DFT results

TaSbO5 (Pmc21) by rSCAN (remark: doubtful: it includes the strain energy of another functional's geometry) => formation energy -2.25 eV atom⁻¹
ReMoS3Se (P3m1) by LDA => mean atomic volume 17.3 Å3/atom
InGa2AlSb4 (Cm) by LDA => mean atomic volume 29.4 Å3/atom
GeSi5C6 (P3m1), +3% uniaxial strain along [11-20] by GFN1-xTB (tight binding) => mean atomic volume 11.6 Å3/atom
tetragonal FeTe (P4/nmm) by rSCAN => DOS within ~0.2 eV of EF 0.554 states/eV per atom, ⟨vF⟩ 4.014 10⁵ m/s, spin polarization around the Fermi energy 29.78 %, largest local spin magnetic moment μ_spin 2.551 μB; vs experiment: ordered moment = 2 μB (for Fe, approximate value, slight excess Fe, neutron diffraction)
Ag2TaNbO6 (Fm-3m) by SevenNet-l3i5 (machine-learned potential) (remark: without LO-TO splitting) => highest phonon wavenumber at q = 0 (without LO–TO splitting) 921 cm-1
Os2Bi2O7 pyrochlore, -0.75% biaxial strain in the (001) plane by r²SCAN => strain energy per atom 1.572 meV atom⁻¹, mean in-plane stress σ∥ (positive = tensile) -2.419 GPa
AlPtCo (#216) by GGA-PBEsol => formation energy -0.21 eV atom⁻¹
h-BN (#194), -1.2% biaxial strain in the (0001) plane by LDA => strain energy per atom 9.355 meV atom⁻¹, mean in-plane stress σ∥ (positive = tensile) -15.23 GPa
CoGe (#62) by GGA-PBEsol => mean atomic volume 12.6 Å3/atom
NiCo3Si4 (#146), -4.5% uniaxial strain along [1-100], other dimensions held by MACE-MPA-0 (machine-learned potential) => strain energy per atom 30.04 meV atom⁻¹, σ (uniaxial, tension positive) -20.97 GPa
SnHfSe4 (#65) by GGA-PBEsol => mean atomic volume 26.3 Å3/atom
Al2PAs (R3m) by GW (G₀W₀@PBE) => calculated energy band gap 2.05 eV
Te-I, +1.5% biaxial strain in the (10-10) plane, other dimensions held by PET-OMAD-S (machine-learned potential) (remark: without LO-TO splitting) => highest phonon wavenumber at q = 0 (without LO–TO splitting) 118 cm-1; vs experiment: unstrained Te (P3121): highest zone-centre phonon = 141.2 cm⁻¹ (powder, Raman)
ZnHgCdS3 (#156) by MACE-MPA-0 (machine-learned potential) (remark: without LO-TO splitting) => highest phonon wavenumber at q = 0 (without LO–TO splitting) 295 cm-1
Pb2Cs2Cl3Br3 (#115), +1% biaxial strain in the (001) plane by GGA-PBE => electron effective mass m* 0.26 m_e
cuprite Cu2O, +2.4% biaxial strain in the (001) plane by LDA => calculated energy band gap 0.48 eV; vs experiment: unstrained Cu2O (Pn-3m): band gap = 2.0 eV (0 K)
WO2 (#14) by GGA-PBE => DOS within ~0.4 eV of EF 0.236 states/eV per atom
HfV3N4 (P4/mmm), on the lattice of HfTi3N4 by GGA-PBEsol => DOS within ~0.2 eV of EF 0.867 states/eV per atom, spin polarization around the Fermi energy 18.85 %, largest local spin magnetic moment μ_spin 0.647 μB
α-PbO (P4/nmm) by LDA (remark: without LO-TO splitting) => highest phonon wavenumber at q = 0 (without LO–TO splitting) 418 cm-1
BaSb2 (#191) by PET-MAD-S 1.6 (machine-learned potential) => mean atomic volume 36.7 Å3/atom; vs experiment: BaSb2 (P21/m): volume = 35.13 Å³/atom (diffraction)
lonsdaleite (C) by GGA-PBEsol => C33 1346 GPa, C44 464.1 GPa, Poisson's ratio (Voigt–Reuss–Hill average) 0.077, calculated Vickers hardness (empirical relation) 80.86 GPa, speed of sound (longitudinal, polycrystalline) 18.13 km s⁻¹, isotropic aggregate VS 12.28 km s⁻¹; vs experiment: C (diamond, Fd-3m): Poisson's ratio = 0.069, longitudinal speed of sound = 18 km/s (293 K), transverse speed of sound = 12.3 km/s (derived from measured elastic constants); C60 (fcc three-dimensional polymer): Vickers hardness = 70 GPa (high-pressure high-temperature polymerized, lattice constant 12.9 A)
Al2NiCo (#123) by MACE-MPA-0 (machine-learned potential) => mean atomic volume 11.8 Å3/atom
In8P7As (#8) by PBE+D3 (remark: doubtful) => electron effective mass m* 0.21 m_e